* Na5NpO6 (space group C2/m), +2.25% biaxial strain in the (100) plane, other dimensions held: r2SCAN lowest zone-center optical phonon frequency (negative if imaginary) 48.32 1/cm, average high-frequency dielectric constant 3.157, polarization-averaged long-wavelength refractive index 1.777
* GaAgS2 (space group I-42d, No. 122), on the lattice of AgGaSe2: HSE06@PBE calculated energy band gap 1.80 eV; vs experiment: unstrained GaAgS2 (I-42d): band gap 2.7 eV
* Sn2CdO2Br2 (space group C2/m, No. 12): DD-r²SCANH calculated energy band gap 3.29 eV
* CrMn2Se4 (space group P-42m, No. 111): LDA (remark: doubtful: the run may have ended in a false, metastable or unconverged electronic or spin state) magnetic moment per atom 0.85 μB/atom
* BaSrZr2O6 (space group R3m), at 10 GPa: rigid-ion Morse (force field) atomic volume 13.9 Å^3/atom
* A15 IrCr3, at 10 GPa: MS2 atomic volume 11.7 Å^3/atom; vs experiment: IrCr3 (Pm-3n) at ambient pressure: volume 12.85 Å³/atom (diffraction)
* GaZr6N (space group R-3, No. 148): r2SCAN calculated density 6.604 g/cm³, average distance from each atom to its closest neighbor 2.349 Å, cell length a 8.487 Å, c-axis length 7.632 Å, mean radius of the first coordination shell around the zirconium site 2.245 Å
* Au4ZrS4 (space group I-42m): OFR2 atomic volume 22.2 Å^3/atom
* Fe3Sr3Si2SbO14 (space group P321, No. 150), spins parallel: PBEsol magnetic moment per atom 0.65 μB/atom
* LaPtAuCd2 (space group P4/nmm): r2SCAN near-Fermi-level density of states (DOS, window half-width ≈ 0.2 eV) 0.393 states/eV per atom
* HgI (space group I4/mmm, No. 139), -2% biaxial strain in the (001) plane: HSE06+D3 atomic volume 35.9 Å^3/atom; vs experiment: unstrained HgI (I4/mmm): volume 34.92 Å³/atom (150 K, diffraction)
* HfZr4SiN2 (space group P-6m2, No. 187), +1.2% biaxial strain in the (0001) plane: r2SCAN lattice strain perpendicular to the (0001) planes -0.805 %
* Bi2O2Se (space group I4/mmm, No. 139): N12 directional harmonic mean hole mass ⟨1/m_h*⟩⁻¹ 0.520 m0, median ħω of optical transitions 3.677 eV; vs experiment: hole mass 0.3 m_e (single crystal, transverse, ARPES)
* Ru7Ir (space group Fm-3m, No. 225): r2SCAN cell length a 7.595 Å, calculated density 13.64 g/cm³, average distance from each atom to its closest neighbor 2.685 Å, shortest Ir–X distance (X in the first shell) 2.685 Å, distance from Ir to its farthest first-shell neighbor 2.685 Å
* ZrUCsTe5 (space group Pmma, No. 51), +0.75% shear strain between [001] and [010]: PBEsol+SOC calculated energy band gap 0.00 eV
* C24H16 (space group P21, No. 4): HSE06+D3(BJ) calculated energy band gap 1.61 eV; vs experiment: C24H16 (P21): optical gap 2.21 eV (film, UV-vis absorption onset)